Computed values

Compound, Symmetry, experiment, Theory, Remark, Volume per atom [Å^3/atom]
Ag2TeI6, R-3, -, rVV10, -, 36.0
Fe5Ni4Ir2Ga, P1, -, r²SCAN, doubtful, 12.2
U2O2Te, I4/mmm, -, SevenNet-0 (machine-learned potential), -, 18.9
Sr2Pd2Ag, P4/mbm, -, SevenNet-l3i5 (machine-learned potential), -, 25.7
LaNi2SnP, P4/nmm, -, PBEsol, -, 17.5
Zr2TaFe, P4mm, -, r²SCAN, -, 18.6
Ta3Si4, I4/mmm, -, PBEsol, -, 15.0
Pd6AgZn2, Fmmm, -, PBEsol, -, 14.4
C2N2H5Cl, Cmc21, -, SevenNet-0+D3(BJ) (machine-learned potential), doubtful: it relaxed to a cell whose proportions differ from the given one's by over 8%, 11.9
copper bismuthate, I4/mmm, Bi2CuO4 (P4/ncc): volume = 14.90 Å³/atom (diffraction), r²SCAN, -, 13.7
iron monoboride, Pnma, "volume = 8.23 Å³/atom (300 K, diffraction)", PET-OMat-S (machine-learned potential), -, 8.0
NbMoS2Se2, C2/m, -, rVV10, -, 20.8